rhombohedral Sb (space group R-3m) (-1% biaxial strain in the (0001) plane) was studied in PBE (remark: doubtful), where its density of states within about 0.2 eV of the Fermi energy equals 0.077 states/eV per atom.
Within PBE, ordered Sn0.5Ge0.5S (space group Cm) is found to have an average volume per atom of 23.3 Å³ per atom.
Within PBEsol, ordered Ta0.5Nb0.5C (space group P4/mmm) is found to have a calculated bandgap energy of 0.00 eV.
β-trisilicon tetranitride (space group P63/m) ((10-10) biaxial strain, ε_∥ = +1%, ε_⊥ = 0) was studied in PBE+D3(BJ), where its direction-averaged hole mass m_h (harmonic mean) equals 0.985 m0.
Within PET-OMat-S (machine-learned potential), ordered Sn0.5Ge0.5O2 (space group Cmmm) ((001)-plane biaxial strain: -2%) is found to have an average volume per atom of 10.9 Å³ per atom.
InSbTe4 (space group Cmmm) was studied in MACE-MPA-0 (machine-learned potential), where its formation enthalpy equals 0.06 eV atom⁻¹.
Within PET-OMat-S (machine-learned potential), HfSnS2Se2 (space group C2) is found to have a frequency of the lowest Γ-point optical mode (negative values denote imaginary frequencies) of 43.27 cm^-1.
Mn6NiAlC2 (space group P4/mmm) was studied in PBEsol, where its elastic tensor component C13 equals 75.48 GPa, its elastic tensor component C33 equals 420.6 GPa, its elastic tensor component C44 equals 82.80 GPa and its largest local magnetic moment (spin contribution) equals 2.051 Bohr magnetons.
Within rVV10, SnCdS2 (space group P4/mmm) is found to have a frequency of the lowest Γ-point optical mode (negative values denote imaginary frequencies) of 48.76 cm^-1.
Within PET-OMat-S (machine-learned potential), beta-brass (CuZn) (space group Pm-3m) is found to have an average volume per atom of 13.0 Å³ per atom. Experimentally, it has a volume of 12.77 Å³/atom (diffraction).
Tl6GaSb (space group P-6m2) was studied in rev-vdW-DF2 (remark: doubtful: it includes the strain energy of another functional's geometry), where its formation enthalpy equals 0.04 eV atom⁻¹.
Within PBEsol, CaZn2PSb (space group P2/m) (at the lattice parameters of CaZn2PAs) is found to have a mean nearest-neighbor separation of 2.506 angstrom and a mean distance between the antimony site and the 2 closest atoms of 2.552 angstrom.
LaCu (space group Pnma) was studied in r²SCAN+rVV10 (remark: doubtful), where its density of states within about 0.2 eV of the Fermi energy equals 0.594 states/eV per atom.
Within PBEsol, chromium(III) tantalate (CrTaO4) (space group I41md) ((110)-plane biaxial strain: +1.6%) (remark: doubtful) is found to have an electron band mass of 1.67 m0.
MoCrSn4 (space group P6222) was studied in PBE, where its largest local magnetic moment (spin contribution) equals 1.770 Bohr magnetons.
MgZn3S2Se2 (space group P3m1) was studied in r2SCAN, where its average volume per atom equals 21.9 Å³ per atom.
CsPbIF2 (space group P4/mmm) was studied in PBE, where its direction-averaged hole mass m_h (harmonic mean) equals 0.298 m0, its Hill-averaged shear modulus G_H equals 10.12 GPa, its Hill-averaged Young's modulus equals 26.76 GPa, its elastic tensor component C11 equals 55.19 GPa and its elastic tensor component C12 equals 27.91 GPa.
rock-salt YBi (space group Fm-3m) was studied in MACE-MPA-0 (machine-learned potential), where its Hill-averaged shear modulus G_H equals 30.46 GPa, its Hill-averaged Young's modulus equals 76.37 GPa, its elastic tensor component C11 equals 120.9 GPa, its elastic tensor component C12 equals 17.02 GPa and its elastic tensor component C44 equals 20.98 GPa.
Within PBEsol, K2TaNbO6 (space group Pm) ((001) biaxial strain, ε_∥ = -2.25%, ε_⊥ = 0) is found to have a calculated direct gap E_g,dir of 2.508 eV.
ordered Sc0.8Al0.2N (space group I4/mmm) was studied in PET-OMAD-S (machine-learned potential), where its frequency of the lowest Γ-point optical mode (negative values denote imaginary frequencies) equals 81.82 cm^-1.
La3YO6 (space group R-3) ((0001)-plane biaxial strain: -3%) was studied in HSE06@PBE, where its calculated direct gap E_g,dir equals 5.606 eV.
Within vdW-DF-C09, zinc-blende Sn0.5Ge0.5 (P = 4 GPa) is found to have a compression modulus of 69 GPa.
Within PET-OMat-S (machine-learned potential), VWSe5 (space group Pmn21) (P = 2.5 GPa) is found to have an average volume per atom of 28.3 Å³ per atom.
Within r2SCAN, CSi7 (space group Amm2) ((100) biaxial strain, ε_∥ = +2.4%, ε_⊥ = 0) is found to have a density of states within about 0.2 eV of the Fermi energy of 0.049 states/eV per atom and an average in-plane stress (tensile positive) of 6.166 GPa.